{"formula": "Cs1 I6 Mn1 Sc1", "sg": "P312", "case": "-3% biaxial strain in the (0001) plane", "xc": "B1WC", "largest local magnetic moment (spin contribution) [Bohr magnetons]": 4.447}
{"formula": "Au1 Co1 O6 Y2", "sg": "R-3", "xc": "DFT-PBEsol", "remark": "doubtful", "largest local magnetic moment (spin contribution) [Bohr magnetons]": 0.729}
{"formula": "Cr2 N5 Nb2 Ru1", "sg": "Imm2", "xc": "HSE12", "largest local magnetic moment (spin contribution) [Bohr magnetons]": 2.464}
{"formula": "As2 Cd1 Co1 Mg1 O8", "sg": "P1", "case": "+1.6% biaxial strain in the (001) plane", "xc": "r²SCANh", "largest local magnetic moment (spin contribution) [Bohr magnetons]": 2.737}
{"formula": "Ca2 Co1 O6 Os1", "sg": "I4/m", "xc": "DFT-HSE06", "remark": "doubtful", "largest local magnetic moment (spin contribution) [Bohr magnetons]": 1.976}
{"formula": "beta-Co2P2O7", "xc": "MS0", "largest local magnetic moment (spin contribution) [Bohr magnetons]": 2.760}
{"formula": "Al2 Cr1 Ni3", "sg": "Cmmm", "case": "spins 120° spiral", "xc": "DFT-PBEsol", "largest local magnetic moment (spin contribution) [Bohr magnetons]": 2.436}
{"formula": "Ca2 O8 V3", "sg": "C2/m", "case": "+1.5% biaxial strain in the (001) plane, other dimensions held", "xc": "DFT-HSE06", "largest local magnetic moment (spin contribution) [Bohr magnetons]": 0.854, "E_strained − E_unstrained [meV/atom]": 4.485, "average in-plane normal stress (+ tensile, − compressive) [GPa]": 3.852}
{"formula": "Li4MnVP3O12", "sg": "P1", "xc": "SOGGA", "largest local magnetic moment (spin contribution) [Bohr magnetons]": 4.470}
{"formula": "defect chalcopyrite MnGa2Se4", "case": "+0.5% uniaxial strain along [001]", "xc": "DFT-PBEsol", "largest local magnetic moment (spin contribution) [Bohr magnetons]": 4.060, "median ħω of optical transitions [eV]": 4.382, "E_strained − E_unstrained [meV/atom]": 0.055, "uniaxial stress (tension positive) [GPa]": 0.169, "experimental value": "unstrained MnGa2Se4 (I-4): ordered moment = 4.8 μB (for Mn, neutron powder diffraction at 4.2 and 3 K)"}
{"formula": "Co1 In1 Mg1 Zr1", "sg": "F-43m", "case": "on the lattice of MgZrIrIn", "xc": "r²SCAN+rVV10", "remark": "doubtful", "largest local magnetic moment (spin contribution) [Bohr magnetons]": 0.000}
{"formula": "Cl6 K1 Na1 U1", "sg": "Cm", "xc": "DFT-r2SCAN", "largest local magnetic moment (spin contribution) [Bohr magnetons]": 2.035}
{"formula": "Ba1 Co1 La2 O12 Sr1 Te2", "sg": "R3", "xc": "DFT-PBEsol", "largest local magnetic moment (spin contribution) [Bohr magnetons]": 2.495}
{"formula": "Cl6 Na2 Os1", "sg": "R-3", "case": "-1.5% biaxial strain in the (0001) plane", "xc": "r²SCAN+rVV10", "largest local magnetic moment (spin contribution) [Bohr magnetons]": 1.337, "E_strained − E_unstrained [meV/atom]": 1.573, "average in-plane normal stress (+ tensile, − compressive) [GPa]": -0.744}
{"formula": "Cs2 F6 Mn1", "sg": "P-3m1", "case": "+1% biaxial strain in the (0001) plane", "xc": "DFT-PBEsol", "largest local magnetic moment (spin contribution) [Bohr magnetons]": 2.698, "MCA energy (positive for easy-axis anisotropy) [meV/atom]": 0.009, "MAE density (easy axis if positive) [MJ/m³]": 0.078, "orbital magnetic moment of the most magnetic element [Bohr magnetons]": -0.025, "E_strained − E_unstrained [meV/atom]": 0.253, "average in-plane normal stress (+ tensile, − compressive) [GPa]": 0.545}
{"formula": "AgMnInTe3", "sg": "Cm", "case": "spins 120° spiral", "xc": "DFT-r2SCAN", "largest local magnetic moment (spin contribution) [Bohr magnetons]": 4.360, "energy relative to the ferromagnetically initialized state [meV per Mn atom]": -24.62}